1. AuBiSSe [R3m]: GGA-PBE volume 23.4 Å³/atom
2. Mn3Sn [#194], spin-unpolarized: GGA-PBE volume 13.4 Å³/atom; vs expt.: Mn3Sn (P63/mmc): volume 15.77 Å³/atom (diffraction)
3. Ca2YInSe5 [#36]: r²SCAN (remark: doubtful: it includes the strain energy of another functional's geometry) energy of formation -1.76 eV/atom
4. InScN2 [Cm]: PET-OMAD-S (machine-learned potential) volume 14.7 Å³/atom
5. ordered Hf0.5Ti0.5O2 [#115]: r²SCAN lattice constant a 3.476 Å, lattice constant c 5.160 Å, density 7.732 g/cm³, mean distance to the nearest neighbour 1.976 Å, shortest distance from Ti to its first shell of neighbours 1.953 Å, longest distance from Ti to its first shell of neighbours 1.953 Å; vs expt.: Hf0.5Ti0.5O2 (Pbcn): density 7.21 g/cm³
6. BiSbSe3, sheet, +1% uniaxial strain along a shortest lattice vector: GGA-PBEsol electron affinity 5.07 eV
7. MoC [#216]: vdW-DF-C09 volume 12.7 Å³/atom
8. Y3Sc4GaN8 [Pm]: PW91 computed band gap 0.40 eV
9. CaPb9Co2 [P6/mmm]: PET-OMat-S (machine-learned potential) lowest optical phonon at the zone centre (negative if imaginary) -38.04 cm⁻¹
10. RbCuTiN2 [#115]: GGA-PBEsol mean electron mass 0.42 m_e
11. NaBaZrBiO6 [F-43m]: SevenNet-l3i5 (machine-learned potential) volume 15.1 Å³/atom
12. γ-CuCl, uniaxial strain ε = +1% along [001]: PBE+D4 volume 19.4 Å³/atom; vs expt.: unstrained CuCl (F-43m): volume 19.90 Å³/atom (diffraction)
13. corundum-type In2O3 [R-3c], +1% biaxial strain in the (0001) plane: GGA-PBEsol lattice constant a 5.562 Å, lattice constant c 14.36 Å, density 7.188 g/cm³, mean distance to the nearest neighbour 2.138 Å, shortest distance from In to its first shell of neighbours 2.138 Å, longest distance from In to its first shell of neighbours 2.263 Å; vs expt.: unstrained In2O3 (hexagonal, R-3c): density 7.311 g/cm³; unstrained In2O3 (rhombohedral, R-3c): a = 5.478, c = 14.51 Å
14. Mn2ZrTiO6 [#146], under biaxial strain of +1.5% in the (0001) plane: revPBE largest spin moment on one atom 4.235 μB
15. C5Si [#164]: GFN1-xTB (tight binding) shear modulus (Hill average) 274.7 GPa, Young's modulus (Hill average) 657.5 GPa, elastic constant C11 732.5 GPa, elastic constant C12 129.0 GPa, elastic constant C13 163.6 GPa, elastic constant C33 894.4 GPa
16. FeIrMn2 [#225]: GGA-PBEsol density of states within about 0.2 eV of the Fermi level 0.955 states/eV per atom, mean Fermi velocity 2.966 10⁵ m/s, spin polarisation near the Fermi level 80.77 %, largest spin moment on one atom 2.691 μB
17. Ga4Ge3 [#12]: GGA-PBE energy of formation 0.12 eV/atom
18. B2 CoGa: GGA-PBE volume 12.0 Å³/atom; vs expt.: volume 11.98 Å³/atom (diffraction)
19. Zr2NbV2Re [#12], under biaxial strain of -1.5% in the (010) plane: GGA-PBE volume 17.6 Å³/atom
20. Ru3CoSi6 [P-4c2]: GGA-PBE net moment 0.00 μB/atom
21. Pb2ZrNbO6 [#123], uniaxial strain ε = -0.75% along [001]: MACE-MPA-0 (machine-learned potential) volume 14.3 Å³/atom
22. PdFeZn2 [#123]: r²SCAN net moment 0.63 μB/atom
23. NbC [#225], fixed HfC cell: LDA density of states within about 0.2 eV of the Fermi level 0.402 states/eV per atom, mean Fermi velocity 7.549 10⁵ m/s, shear modulus (Hill average) 174.1 GPa, Young's modulus (Hill average) 410.9 GPa, elastic constant C12 83.98 GPa, elastic constant C44 161.1 GPa; vs expt.: unstrained NbC (Fm-3m): shear modulus 182 GPa, Young's modulus 580 GPa; unstrained NbC (rock salt, Fm-3m): C12 200 GPa (single crystal), C44 150 GPa (single crystal)
24. AlBNP [P-6m2]: PBE+D3(BJ) volume 14.1 Å³/atom
25. Zn3PBi [Pmm2]: revTPSS density of states within about 0.2 eV of the Fermi level 0.244 states/eV per atom
26. TlGaSSe, free-standing 2D crystal: GGA-PBEsol computed smallest direct gap 0.419 eV
27. SnMoSe4 [#187]: PBE+D3(BJ) density of states within about 0.2 eV of the Fermi level 0.298 states/eV per atom, Drude plasma energy (mean over directions) 1.815 eV, Drude plasma energy (in the basal plane) 2.123 eV, Drude plasma energy (along c) 0.929 eV, resistivity times mean free path, ρλ (mean over directions) 45.97 10⁻¹⁶ Ω m², resistivity times mean free path, ρλ (in the basal plane) 33.48 10⁻¹⁶ Ω m²
28. HfTi2C3 [#164]: WC density of states within about 0.2 eV of the Fermi level 0.151 states/eV per atom
29. In2GaAlO6 [#8], shear strain of +2.25% between the [001] and [010] directions: GGA-PBEsol (remark: doubtful) hole mass (harmonic mean over directions) 1.957 m_e
30. RhRu2Ag [#156], fixed RhCo2Ag cell: GGA-PBEsol mean distance to the nearest neighbour 2.558 Å, mean distance from the Ru site to its 12 nearest neighbours 2.613 Å
31. PbFCl-type ZrOS, under biaxial strain of -1.2% in the (110) plane: GLLB-SC computed band gap 1.78 eV
32. AgInTe2 [#160], under biaxial strain of -0.8% in the (11-20) plane: PET-MAD-S 1.6 (machine-learned potential) energy relative to the unstrained cell 0.673 meV/atom, mean in-plane stress, positive in tension -0.412 GPa